HfTiGeSi3 in C2, (100) facet, 6.4 Å slab by GGA-PBE => work function Φ 4.11 eV
SrAl4 in I4/mmm, (100) surface, 6.6 Å film by GGA-PBEsol => ⟨d_NN⟩ 2.803 Å, slab thickness between the outermost nuclei 4.739 Å, minimum nearest-neighbour distance 2.612 Å
PdPtSe2S2 in P-1 by HSE06@PBE => theoretical E_g 1.02 eV
r-BN, 2D sheet, 4-layer-thick film by non-SCC DFTB+LJ (tight binding) => CBM effective mass 0.54 m₀
SiC in Pm by PW91 (remark: doubtful: it includes the strain energy of another functional's geometry) => E_f 0.44 eV per atom [measured: SiC (phase not stated): formation enthalpy -65.3 kJ/mol (298 K, marked uncertain)]
HgZnS2 in P3m1 by GGA-PBEsol => unit cell dimension a 3.948 Å, cell length c 6.576 Å
GdYN2 in P4/mmm by PET-OMat-S (machine-learned potential) => volume per atom 15.1 Å3/atom
Mo3ReS7Te in P3m1 by r2SCAN+rVV10 => average DOS within approximately ±0.4 eV of the Fermi level 0.174 states/eV per atom
HfNbO4 in P-4m2 by DFT-LDA (remark: doubtful) => average DOS within approximately ±0.4 eV of the Fermi level 0.518 states/eV per atom
Ge3Si in P3m1, neutral Ge vacancy (site 5 of 9), 36-atom cell, Ge-rich by GGA-PBE (remark: doubtful) => energy of formation 2.24 eV
Ca6Cu3Al19Sn2 in P1, two dopants in close proximity by GGA-PBEsol => shortest Sn–Sn distance 2.952 Å
C49 TiSi2 by GGA-PBEsol => unit cell dimension a 3.518 Å, cell length b 13.35 Å, cell length c 3.557 Å [measured: TiSi2 (Cmcm): a = 3.55, b = 13.49, c = 3.55 Å (film, X-ray diffraction, on the paper's own axes)]
GaAlSe3 in Cm, (010) facet, 3.8 Å slab by vdW-DF => ionization potential 5.02 eV
HfZr, thin (11-20)-oriented layer, ca. 10 Å thick, outermost hafnium exchanged for gallium by r2SCAN+SOC => theoretical E_g 0.00 eV
HfTi3O8 in C222, neutral Xe interstitial (Xe_i), calculated in a cell of 36 atoms by r2SCAN meta-GGA => maximum host-atom displacement 1.489 Å
ZrTaB4 in P6/mmm, W atom occupying a Zr lattice site (WZr), substituted fraction x = 1/4 by GGA-PBE (remark: doubtful: it includes the strain energy of another functional's geometry) => substitutional energy 2.95 eV
Ba3Al3Si2Ge in R32 by optB88-vdW (remark: doubtful: it includes the strain energy of another functional's geometry) => E_f -0.52 eV per atom
CdZnCl4 in C2/m, 2D sheet, 1 ML by PBE+D3(BJ) => ionization potential 7.82 eV
CrOCl, neutral O vacancy in a sheet, 24-atom cell, from the pure elements by DFT-LDA => energy of formation 5.25 eV
TaZrS4 in P2/m, sheet, 1 layer by GGA-PBE => theoretical E_g 0.00 eV
Co5PdNi4 in P3m1 by GGA-PBEsol => E_f 0.05 eV per atom
LaYBi2Se4 in P4/mmm by GGA-PBE => volume per atom 28.6 Å3/atom
rocksalt NaF in Fm-3m, (001) facet, 4.7 Å slab by SevenNet-l3i5 (machine-learned potential) => surface energy σ 0.29 J m-2
K2PdCl6 in Fm-3m, (111) facet, 17.2 Å slab by r2SCAN meta-GGA => theoretical E_g 1.46 eV